Li<sub>2</sub>GaAlO<sub>4</sub> (Pc), +1% biaxial strain in the (001) plane by PBEsol → theoretical band gap 4.03 eV
Cd<sub>2</sub>ZrTiO<sub>6</sub> (R3) by PBE0 → theoretical band gap 4.56 eV
monoclinic nickel diphosphide by HSEsol → theoretical band gap 1.36 eV; vs experiment: optical gap = 0.73 eV (298 K)
titanium orthosilicate (Cmmm), -1.5% uniaxial strain along [100] by GW (G₀W₀@PBE) → theoretical band gap 2.72 eV
HfSn<sub>2</sub>GeO<sub>8</sub> (Pmmm), -0.8% biaxial strain in the (100) plane by PBE0@PBE → theoretical band gap 3.84 eV
cubic barium zirconate by GW (G₀W₀@PBE) → theoretical band gap 4.58 eV; vs experiment: band gap = 5.0 eV (perovskite, powder, optical spectroscopy)
rhombohedral bismuth ferrite (R3c), +2.25% biaxial strain in the (0001) plane, other dimensions held by r2SCAN → theoretical band gap 1.85 eV
MoAl (Cmmm), +1.5% uniaxial strain along [100] by PBEsol → theoretical band gap 0.00 eV
FeAlO<sub>3</sub> (R32), at 4 GPa by r2SCAN → theoretical band gap 1.91 eV
AsGaSe2Te, sheet, +1.5% biaxial strain in its plane by LDA → theoretical band gap 0.00 eV
tin monoxide (Pmn2<sub>1</sub>) by r2SCAN → theoretical band gap 1.70 eV; vs experiment: SnO (P4/nmm): band gap = 0.7 eV (indirect, approximate)
Na<sub>2</sub>HgI<sub>4</sub> (I-4) by WC → theoretical band gap 2.23 eV
Ba<sub>2</sub>TiVS<sub>6</sub> (P-3m1) by optB88-vdW → theoretical band gap 0.00 eV
SnSiO4 (I-4) by HSE06 → theoretical band gap 4.94 eV
Cd<sub>2</sub>AsCl (R-3m), at 2 GPa by WC → theoretical band gap 0.00 eV
AuInSeTe (P3m1), at 4 GPa by TPSS → theoretical band gap 0.00 eV